## HfZrCN [Pmn21]
DFT-PBEsol results
density of states within about 0.2 eV of the Fermi energy: 0.354 states/eV per atom

## ZrNiGe₂ [Pmn2₁], (100) face, 3.9 Å thick layer
DFT-PBEsol results
work function φ: 4.5 eV

## Cd₃SSeTe [Cm], (010) face, 8.7 Å thick layer
PBE+D3 results
valence band maximum below the vacuum level: 5.6 eV

## In₃AlO₆ [R3], neutral point defect Vac_In (site 2 of 3), 40 atoms per supercell, pure elements as reference
optB88-vdW results
remark: doubtful: it includes the strain energy of another functional's geometry
formation energy: 8.0 eV

## MgCdAl₄S₈ [F-43m]
DFT-r2SCAN results
ΔHf: -1.3 eV/atom

## Al₂TeSe, point defect Bi_Se in a sheet, 1 of 9 replaced
DFT-PBEsol results
remark: doubtful
EA: 5.0 eV

## LaNiZn [P-62m], (10-10) face, 18.5 Å thick layer
DFT-PBE results
remark: doubtful: it includes the strain energy of another functional's geometry
surface formation energy: 1.4 J/m²

## Si [Ia-3]
DFT-r2SCAN results
volume: 18 A^3/atom
measured: volume = 18.26 Å³/atom (diffraction)

## AgSO₃F [C2/m]
SevenNet-l3i5+D3(BJ) (machine-learned potential) results
volume: 15 A^3/atom

## Cd₂HgS₂Se [P3m1], neutral point defect Hg_Cd (next to 3 S and 1 Se), 24 atoms per supercell, pure elements as reference
SevenNet-l3i5 (machine-learned potential) results
formation energy: 1.0 eV

## B2 CsI, (110) face, 6.4 Å thick layer
PBE+D3(BJ) results
remark: doubtful: it includes the strain energy of another functional's geometry
surface formation energy: 0.2 J/m²

## Janus SnSSe, nanosheet, 3-layer slab
PBE+rVV10L results
remark: doubtful
valence band maximum below the vacuum level: 6.4 eV

## In₄Sb₂AsP [P-42m]
PBE0 results
calculated widest band gap in the vicinity of the Fermi level: 0.968 eV
calculated E_LUMO − E_HOMO: 0.968 eV

## CdAl5 [P2/m], (001) surface, 14.4 Å film
WC results
density of states within about 0.2 eV of the Fermi energy: 0.412 states/eV per atom

## wurtzite CdTe [P63mc], (10-10) surface, 4.0 Å film
DFT-r2SCAN results
mean NN distance: 2.771 Å
film thickness (nucleus to nucleus): 2.053 Å
shortest interatomic distance: 2.771 Å

## IrCuAl₂ [Cmme], (110) face, 10.8 Å thick layer
DFT-PBE results
work function φ: 4.7 eV

## CaI2 [Pnnm], (001) surface, 11.4 Å film
HSE06@PBE results
valence band maximum below the vacuum level: 6.6 eV

## Ta₃CN₂ [P-6m2], substitutional vanadium impurity at the tantalum site (next to 6 N), 1 of 12 replaced
PET-OMAD-S (machine-learned potential) results
substitution energy E_sub: 0.4 eV

## Li₂NbBiO₆ [R-3]
DFT-PBEsol results
calculated Eg (direct): 1.742 eV

## HfCd [P4/nmm], (110) face, 4.3 Å thick layer
DFT-PBE results
remark: doubtful: it includes the strain energy of another functional's geometry
surface formation energy: 1.2 J/m²

## SnSi₅C₆ [P3m1], point defect N_C (site 2 of 6), 1 of 24 replaced
DFT-PBEsol results
substitution energy E_sub: -0.4 eV

## Ga₂Cu [Fm-3m]
PW91 results
remark: doubtful: it includes the strain energy of another functional's geometry
ΔHf: -0.1 eV/atom

## NiFe [C2/m]
DFT-PBE results
volume: 11 A^3/atom
measured: NiFe (P4/mmm): volume = 11.49 Å³/atom (diffraction)

## ScAlN2 [P3m1], (11-20) surface, 5.0 Å film
DFT-PBEsol results
EA: 2.6 eV